Computed values

Task: estimate the full matrix elements in PBEsol, on HSE06's bands result for 2H-moly disulfide (No. 194) (carriers: holes).
Answer: μ_h from full matrix elements 420 cm²/Vs

Q: What does Boltzmann equation in r2SCAN give for PtSnO4 (No. 13)?
A: The fractional contribution of intermode tunnelling to κ_ph at T = 300 K from the phonon Boltzmann equation in r2SCAN is 0.53 %, the r2SCAN Boltzmann-transport lattice thermal conductivity anisotropy (highest/lowest direction) at 300 K is 1.53, the lattice thermal conductivity along the least conductive direction at 300 K (BTE, r2SCAN) is 28.46 W/(m K), the average phonon linewidth-to-frequency ratio at 300 K from the Boltzmann transport equation with r2SCAN is 0.57 % and the avg. lattice thermal conductivity (LTC) at 300 K with the r2SCAN meta-GGA is 34.3 W/(m K).

Task: estimate the r2SCAN+rVV10 result for HgBiSb (No. 8).
Answer: formation energy from the elements 0.0 eV per atom

Task: estimate the DFT-r2SCAN result for Rb2BiSbF8 (P21).
Answer: volumetric mass density 5.31 g/cc, ΔE vs. competing phases 27 meV/atom and cohesive energy 3.85 eV per atom

Task: estimate the HSE06+D3 result for InS (P-3m1).
Answer: formation energy from the elements -0.6 eV per atom
Measurements on InS (Pnnm) find a formation enthalpy of -33.6 kcal/mol (298 K, combustion calorimetry).

Q: What does DFT-r2SCAN give for Cs6K4Pd3Pt2C10 (No. 12)?
A: The average volume per atom is 27 Å3/atom.

Q: What does r2SCAN, from the optical spectrum give for Sr2LaZnTe2 (No. 164) (wavelength: 633, thickness: 10)?
A: The ω_p,intra is 2.52 eV.

Q: What does DFT-r2SCAN give for TaCu3Po4 (No. 42)?
A: The phononic thermal conductivity κ_ph parallel to the crystallographic a axis at 300 K from the BTE at the r2SCAN level is 1.56 W/(m K), the b-axis lattice thermal conductivity at 300 K from the Boltzmann transport equation with r2SCAN is 1.36 W/(m K), the κ_L,c(300 K) from DFT (r2SCAN) + phonon BTE is 0.80 W/(m K), the thermal-conductivity-weighted median phonon mean free path at 300 K from r2SCAN BTE calculations is 36.0 nm, the Tr(κ_L)/3 of the isotopically pure material at 300 K (BTE, r2SCAN functional) is 1.24 W/(m K) and the four-phonon contribution to the total scattering rate of heat-carrying phonons at 300 K (BTE, r2SCAN) is 14.9 %.

Task: estimate the DFT-HSE06 result for α-strontium monoaluminate.
Answer: computed bandgap 6.0 eV
Experiment gives it a band gap of 6.5 eV.

Q: What does G0W0@r2SCAN give for MoRe3C2 (No. 187)?
A: The G0W0 electron lifetime at 2 eV is 11.3 fs, the hot-electron inelastic mean free path at 2 eV calculated with G0W0 is 7.1 nm, the hot-electron inelastic mean free path at 5 eV calculated with G0W0 is 0.9 nm, the G0W0 quasiparticle lifetime of holes 2 eV below the Fermi level is 10.5 fs and the hole IMFP at 2 eV (G0W0) is 3.0 nm.

Task: estimate the r2SCAN+rVV10 result for SrSbO2I (No. 63).
Answer: computed bandgap 3.0 eV

Task: estimate the DFT-HSE06 result for ZnAl2GeN4 (No. 121).
Answer: maximum directional lattice thermal conductivity κ_lat at T = 300 K (BTE with HSE06 force constants) 83.46 W/(m K)

Task: estimate the r2SCAN+rVV10 result for Pt2AuIn3Sn3 (No. 156).
Answer: width of the spectral range with hyperbolic behavior 0.00 eV, C* value in CIELAB colour space 5, L* colour parameter 81, a* (+ red, − green) 0.00, yellowness (b*) -5 and lowest principal plasma energy 5.93 eV

Task: estimate the Boltzmann equation in PET-MAD, on a structure that the potential relaxed and DFT didn't result for Ag2ZnGeSe4 (I-4) (temperature: 300).
Answer: off-diagonal share of the lattice thermal conductivity at 300 K in an MLIP-based BTE calculation 21.45 %, fraction of the scattering of heat-carrying phonons arising from four-phonon (4ph) processes at 300 K in a Boltzmann transport calculation with a machine learning interatomic potential (MLIP) 28.4 %, phonon mean free path at 50% cumulative lattice thermal conductivity at 300 K (BTE, machine-learning potential) 8.0 nm, lattice thermal conductivity κ_a at 300 K (Boltzmann transport, ML potential) 0.64 W/(m K), bb component of the lattice thermal conductivity tensor at 300 K (BTE with MLIP force constants) 0.64 W/(m K) and lattice thermal conductivity κ_L in the c direction at 300 K from the phonon BTE with a machine learning interatomic potential 0.54 W/(m K)

Task: estimate the r2SCAN+rVV10 result for InGa3Sb4 (P-43m).
Answer: average volume per atom 30 Å3/atom

Q: What does DFT-r2SCAN give for Li2LaScMg2Sb4 (No. 164)?
A: The formation energy from the elements is -0.9 eV per atom.

Task: estimate the HSE06+D3 result for tungsten(IV) oxydichloride (WOCl2) (No. 12).
Answer: total magnetic moment per atom 0.0 μB per atom

Task: estimate the DFT-r2SCAN result for ZrPdPb (F-43m).
Answer: bulk modulus K 115 GPa

Q: What does DFT-r2SCAN give for CuB6AsSe (Pmna)?
A: The formation energy from the elements is 0.0 eV per atom.

Q: What does DFT-r2SCAN give for Fe3Ga2Al6 (No. 2)?
A: The shear modulus μ is 81 GPa and the elastic modulus is 195 GPa.

Task: estimate the DFT-HSE06 result for KN3H (P1).
Answer: average volume per atom 18 Å3/atom

Q: What does DFT-HSE06 give for ZnGe5As2 (No. 115)?
A: The computed smallest direct gap is 0.07 eV, the volumetric mass density is 5.24 g/cc and the ΔE vs. competing phases is 21 meV/atom.

Q: What does DFT-r2SCAN give for the (010) surface of MgZn2O3 (Cmc21)?
A: The specific surface energy is 1.2 J/m2.

Q: What does DFT-HSE06 give for ZnSb2Te (No. 160)?
A: The formation energy from the elements is -0.2 eV per atom.